Calculations on orthorhombic Al₂Ti in Pmmn (+1.5% biaxial strain in the (001) plane) with rSCAN yield a calculated band-gap energy of 0.00 eV.
With PET-MAD-S 1.6 (machine-learned potential), we obtain for orthorhombic AlAu₂F₅ in Immm a formation enthalpy of -2.13 eV/atom.
Calculations on monoclinic silicon monotelluride (SiTe) in C2 (+1% uniaxial strain along [100], other dimensions held) with r²SCAN+D3(BJ) yield a calculated min. direct gap of 0.832 eV.
Calculations on tetragonal Al₂NiRu₂ in I4mm (-1.2% uniaxial strain along [001]) with vdW-DF3-opt2 yield a density of electronic states g(E) within roughly 0.2 eV on either side of the Fermi level of 1.087 states/eV per atom.
Calculations on tetragonal CaPb₂NP in P4/mmm (on the lattice of Pb2CaNAs) with BEEF-vdW yield a density of electronic states g(E) within roughly 0.2 eV on either side of the Fermi level of 0.371 states/eV per atom.
With PET-OMAD-S (machine-learned potential), we obtain for SiC in P-4m2 a V/N of 10.6 Å³ per atom. In the lab, SiC (R3m) shows a volume of 10.35 Å³/atom (diffraction).
Calculations on rhombohedral Pb₂Si₅C₅Sn₂ in R3m with r2SCAN yield a V/N of 17.1 Å³ per atom.
Calculations on Na4SrAs2 in R-3m with HSE06 yield a calculated band-gap energy of 1.09 eV.
Calculations on triclinic C₁₂H₄F₄I₂O₂ in P1̄ with rVV10 yield a formation enthalpy of -0.44 eV/atom.
Calculations on trigonal MnRaTeO₆ in P312 (at 4 GPa) with DD-r²SCANH yield a calculated band-gap energy of 4.69 eV.
Calculations on monoclinic Hg₂MgS₃ in Cc with PBEsol yield a V/N of 24.4 Å³ per atom.
Calculations on tetragonal ordered Zn₀.₆Hg₀.₄S₀.₈Se₀.₂ in I4̄m2 with r²SCANh yield a calculated min. direct gap of 1.240 eV.
With LDA, we obtain for TlSe-type In₀.₅Ga₀.₅Se (+1.6% uniaxial strain along [110]) an E_strain of 0.816 meV/atom and an axial stress under uniaxial loading (tensile positive) of 0.668 GPa.
With PBEsol, we obtain for trigonal ordered Sn₀.₅₆₂₅Si₀.₄₃₇₅ in P3m1 a V/N of 27.6 Å³ per atom.
Calculations on trigonal Ga₃Mn₂ in P3̄m1 with LDA yield a density of electronic states g(E) within roughly 0.2 eV on either side of the Fermi level of 0.575 states/eV per atom, a spin polarization P close to the Fermi level of 29.19 %, a maximum local spin moment of 1.374 μB, a magnetocrystalline anisotropy energy (positive for an easy axis) of 0.014 meV/atom, a MAE per unit volume (positive for easy-axis anisotropy) of 0.157 MJ/m³ and an orbital moment of the most magnetic element of 0.030 μB.
With PBEsol, we obtain for tetragonal ordered InP₀.₄As₀.₂Sb₀.₄ in I4̄m2 a single-crystal elastic constant C44 of 32.24 GPa, a Poisson's ratio ν_H in the Hill approximation of 0.298, a Vickers hardness H_V from an empirical formula of 3.745 GPa, a longitudinal wave speed c_L in a polycrystal of 4.002 km/s, a transverse elastic wave velocity in the polycrystal of 2.147 km/s and a Debye temperature derived from elastic moduli of 231.1 K.
With r2SCAN, we obtain for tetragonal InAgSr₆ in I4/mmm (-1.5% uniaxial strain along [110]) a mean transverse strain ε_trans of 0.452 %.
Calculations on cubic InPtTi₆ in Pm3̄ (at 1.5 GPa) with HSE06 yield a calculated band-gap energy of 0.00 eV.
With EAM (force field), we obtain for TaCo3 in P63/mmc a G_VRH of 78.61 GPa, a polycrystalline Young's modulus (Hill) of 211.7 GPa, a single-crystal elastic constant C11 of 346.2 GPa, a single-crystal elastic constant C12 of 189.9 GPa, a single-crystal elastic constant C13 of 162.3 GPa and a single-crystal elastic constant C33 of 347.2 GPa.
With MS-PBEl, we obtain for TiIrCoCu in F-43m a V/N of 13.1 Å³ per atom.
Calculations on orthorhombic Ni₃CoMn₂ in Cmmm with SOGGA yield a formation enthalpy of 0.00 eV/atom.
Calculations on rhombohedral LaBaPSe in R3m (on the lattice of SrLaPSe) with PBEsol+D3(BJ) yield a conduction-band effective mass of 0.30 m0.
With PBEsol, we obtain for rhombohedral Fe₄Ti₃Mg in R3̄m a formation enthalpy of -0.22 eV/atom.
Calculations on rhombohedral PtMnS₂ in R3̄m (spins ferromagnetic) with r2SCAN yield a density of electronic states g(E) within roughly 0.4 eV on either side of the Fermi level of 0.439 states/eV per atom, a spin polarization P close to the Fermi level of -1.40 % and a maximum local spin moment of 2.164 μB.
With PET-OMat-S (machine-learned potential), we obtain for VCrP8 in C2 (remark: without LO-TO splitting) a top zone-centre optical mode of 482 1/cm.
Calculations on rock-salt CoO in Fm-3m (+1.6% biaxial strain in the (110) plane) with HSE06 (remark: not the ground state) yield a net magnetic moment μ of 1.50 μB/atom.
With optPBE-vdW, we obtain for cubic TlSc₃ in Pm3̄m a lowest zone-center optical phonon frequency (negative if imaginary) of 115.4 1/cm.
With PBEsol, we obtain for orthorhombic Pd₆FeMn₂ in Fmmm (+1.5% shear strain between [100] and [010]) (remark: not the ground state) a net magnetic moment μ of 1.39 μB/atom.
With DD-RSH-CAM+SOC, we obtain for C20H8I2Mn2O8S2 in P-1 a calculated min. direct gap of 4.520 eV.
Calculations on trigonal BiSnCu₂ in P3m1 with PBEsol yield a density of electronic states g(E) within roughly 0.4 eV on either side of the Fermi level of 0.370 states/eV per atom.
Calculations on ScIrCoGe in F-43m with PBEsol yield a net magnetic moment μ of 0.25 μB/atom.
With SevenNet-0 (machine-learned potential), we obtain for cubic AlFe₂Cr in F4̄3m a longitudinal wave speed c_L in a polycrystal of 5.015 km/s, a transverse elastic wave velocity in the polycrystal of 1.931 km/s and a Debye temperature derived from elastic moduli of 282.2 K.